Calculated properties

rhombohedral BiSbSTe2 (space group R3m) (-2% biaxial strain in the (0001) plane) was studied in DFT (LDA), where its volume equals 28.1 Å³ per atom.
Within DFT-r2SCAN, trigonal TiNb5CN5 (space group P3m1) (at 8 GPa) is found to have a density of states within about 0.4 eV of the Fermi level of 0.410 states/eV per atom.
trigonal InGa2PAs2 (space group P3m1) was studied in GFN1-xTB (tight binding), where its lowest optical phonon at the zone centre (negative if imaginary) equals 31.71 cm⁻¹.
Within WC, spinel CdIn2O4 (space group Fd-3m) (+1.5% uniaxial strain along [110], other dimensions held) is found to have an energy relative to the unstrained cell of 2.027 meV/atom and a uniaxial stress, positive in tension of 3.069 GPa.
Within PBE+D3(BJ), rhombohedral Hf2ZrS6 (space group R-3) (+2.25% biaxial strain in the (0001) plane) is found to have a hole mass (harmonic mean over directions) of 0.692 m_e, an energy relative to the unstrained cell of 10.58 meV/atom and a mean in-plane stress, positive in tension of 3.454 GPa.
Within DFT-r2SCAN, tetragonal Sr2MgWO6 (space group P4/mcc) is found to have a volume of 12.6 Å³ per atom.
Within GFN1-xTB (tight binding), wurtzite AlAs (space group P6_3mc) (+0.75% uniaxial strain along [1-100]) (remark: without LO-TO splitting) is found to have a top optical phonon of 343 cm⁻¹. As measured, unstrained AlAs (zinc blende, F-43m) has a highest zone-centre phonon of 363 cm⁻¹ (Raman).
monoclinic Zn3N2O8 (space group P2_1/c) was studied in PBE+D3(BJ) (remark: doubtful: it includes the strain energy of another functional's geometry), where its energy of formation equals -0.54 eV per atom.
2H-ScCuO2 (+1.6% biaxial strain in the (0001) plane) was studied in DFT-PBE, where its lattice constant a equals 3.301 Å, its lattice constant c equals 11.37 Å, its density equals 4.350 g/cm³, its mean distance to the nearest neighbour equals 1.919 Å, its shortest distance from Sc to its first shell of neighbours equals 2.152 Å and its longest distance from Sc to its first shell of neighbours equals 2.152 Å. When unstrained ScCuO2 (P63/mmc) is measured, a = 3.215, c = 11.386 Å (290 K, diffraction).
Within DFT-PBEsol, Ca3BN3 (space group P4/mmm) (+0.75% uniaxial strain along [100]) is found to have an energy relative to the unstrained cell of 0.346 meV/atom and a uniaxial stress, positive in tension of 1.160 GPa.
rhombohedral Co3GeSi4 (space group R3) was studied in DFT-PBEsol, where its density of states within about 0.2 eV of the Fermi level equals 0.639 states/eV per atom.
Within PET-MAD-S 1.6 (machine-learned potential), MoSi2-type Ti2Zn (remark: doubtful: it relaxed to a cell whose proportions differ from the given one's by over 8%) is found to have a bulk modulus of 108 GPa.